First-principles data

Crystal & Space group & System & Functional & Result & experiment \\
\hline
Sn3GeO8 & Immm & neutral O vacancy (site 2 of 3), 24-atom cell, from the pure elements & SevenNet-0 (machine-learned potential) & formation enthalpy 4.1 eV & - \\
intermetallic FeCoPt & Imm2 & (100) surface, 3.9 Å slab & GGA-PBEsol & calculated energy band gap 0.0 eV & - \\
PtPdSi$_2$ (platinum palladium silicide) & P2$_1$/m & - & GGA-PBE & smallest interatomic separation 2.447 Å & - \\
Ba$_2$NaAgCu$_2$O$_4$ & P$\bar{1}$ & - & HSEsol & calculated largest gap near E$_F$ 2.989 eV; calculated energy separation between the highest filled and lowest empty states 2.989 eV & - \\
sodium tantalate & R$\bar{3}$ & - & r²SCAN+D3(BJ) & C44 32.60 GPa; Poisson's ratio from the Hill-averaged bulk and shear moduli 0.287; longitudinal sound velocity v$_l$ (polycrystalline) 4.864 km/s; transverse acoustic velocity v$_T$ in polycrystalline form 2.660 km/s; θ$_D$ from elastic constants 379.2 K & - \\
monoclinic InGaO$_3$ & C2/m & (001) surface, 5.9 Å slab & GGA-PBEsol & mean nearest-neighbour distance 1.889 Å; slab thickness between the outermost nuclei 4.902 Å; smallest interatomic separation 1.811 Å & - \\
lead selenide & Cmcm & two-dimensional structure, 2L & LDA & E$_{vac}$ − E$_{VBM}$ 4.8 eV & - \\
Ge4Se3Te & Cmc21 & sheet, 2 layers & LAK & conduction band minimum below the vacuum level 3.4 eV & - \\
indium antimonide & P4/nmm & two-dimensional structure, 2L & GGA-PBE & work function Φ 4.6 eV & InSb (zincblende, F-43m): work function = 4.8 eV (300 K) \\
chalcopyrite cadmium germanium phosphide & - & - & GGA-PBEsol & V/N 22 Å³ per atom & volume = 22.15 Å³/atom (diffraction) \\
Ge11Si & P1 & Sb substituting for Ge (site 7 of 11), 1 in 22 & GFN1-xTB (tight binding) & calculated energy separation between the highest filled and lowest empty states 0.000 eV & - \\
ordered Sn$_{0.125}$Si$_{0.875}$C & Pm & - & GGA-PBE & ε(0) 11 & - \\